First-principles data

GaAs, at 3 GPa
functional: PBEsol on HSE06 bands+SOC
direction-averaged μ_e at 300 K: 7336 cm² V⁻¹ s⁻¹
hole mobility at 300 K averaged over x, y and z: 465.1 cm² V⁻¹ s⁻¹
experimental value: GaAs (F-43m) at ambient pressure: hole mobility = 400 cm²/(V s) (low field); GaAs (zinc blende, F-43m) at ambient pressure: electron mobility = 0.85 m²/(V s) (298 K)

Mo, +4.5% shear strain between [001] and [110]
functional: GGA-PBEsol
ρ(300 K): 5.3 micro-ohm cm
experimental value: unstrained Mo (Im-3m): resistivity = 5 μΩ cm (bulk)

orthorhombic TaMo3 (Cmmm)
functional: PET-OMAD-S (machine-learned potential)
E_form: -0.05 eV per atom

Pd, at 2 GPa
functional: EAM (force field)
average volume per atom: 14.6 Å3/atom
experimental value: Pd (Fm-3m) at ambient pressure: volume = 14.75 Å³/atom (diffraction)

c-BN, +1% biaxial strain in the (001) plane
functional: MACE-MPA-0 (machine-learned potential)
average volume per atom: 6.1 Å3/atom
experimental value: unstrained BN (F-43m): volume = 5.91 Å³/atom (diffraction)

3R-CaSi2
functional: DFT-LDA
density of states within about 0.2 eV of the Fermi energy: 0.249 states/eV per atom
average v_F: 4.112 10⁵ m/s

B32 LiGa
functional: GGA-PBEsol
remark: without LO-TO splitting
highest phonon wavenumber at q = 0 (without LO–TO splitting): 366 cm⁻¹

trigonal TaWMoP3 (P3m1)
functional: GGA-PBEsol
B_0: 236 GPa

B3 AlP, -0.5% biaxial strain in the (001) plane
functional: GW (G0W0@PBE)
calculated lowest direct band-gap energy E_dir: 4.188 eV
experimental value: unstrained AlP (cubic, F-43m): smallest direct gap = 3.6 eV (4.2 K, at Γ point)

body-centered cubic Rb
functional: r²SCAN
average volume per atom: 94.7 Å3/atom
experimental value: volume = 88.70 Å³/atom (90 K, diffraction)

SrCa2NSb (P4/mmm)
functional: GGA-PBEsol
E_form: -1.10 eV per atom

AlB2-type HfB2 (P6/mmm)
functional: r²SCAN
density of states within about 0.2 eV of the Fermi energy: 0.097 states/eV per atom
intraband plasma frequency ω_p (isotropic average): 4.856 eV
in-plane Drude plasma frequency: 4.921 eV
ρ_0λ averaged over transport directions: 21.50 10⁻¹⁶ Ω m²
basal-plane ρλ: 20.95 10⁻¹⁶ Ω m²
c-axis resistivity scaling figure of merit (ρ_0λ): 22.68 10⁻¹⁶ Ω m²

hexagonal ZnTe (P63mc), at 1.5 GPa
functional: GGA-PBEsol
a-axis lattice constant: 4.239 Å
lattice parameter c: 6.986 Å
density: 5.895 g/cc
mean nearest-neighbour distance: 2.603 Å
shortest bond length from Zn to its first coordination sphere: 2.603 Å
largest Zn–ligand distance in the first coordination shell: 2.607 Å
experimental value: ZnTe (F-43m) at ambient pressure: density = 5.636 g/cm³ (300 K); ZnTe (hexagonal high-temperature form, P63mc) at ambient pressure: a = 4.31, c = 7.09 Å (high-temperature form, above 430 C)

tetragonal GaAl2P3 (I-4m2)
functional: HSE06@PBE
calculated lowest direct band-gap energy E_dir: 2.593 eV

ε-TiH2
functional: GGA-PBEsol
average volume per atom: 7.0 Å3/atom
experimental value: volume = 7.25 Å³/atom (diffraction)

body-centered cubic Li
functional: r²SCAN
e-ph coupling constant: 0.431
conduction-electron mean free path at 300 K: 12.93 nm
experimental value: Li (phase not stated): electron–phonon coupling constant = 0.41 (empirical, from tunnelling, Tc and specific heat)